DFT results

With PBE, we obtain for orthorhombic SnSi2Ge3 (Imm2) (-1.2% biaxial strain in the (001) plane) a computed minimum direct band gap of 0.344 eV.
Calculations on cubic CdZn3Se4 (P-43m) with HSE06@PBE yield a computed minimum direct band gap of 2.022 eV. Measurements on CdZn3Se4 (alloy, F-43m) find a band gap of 2.46 eV (film, 15 K, photoluminescence).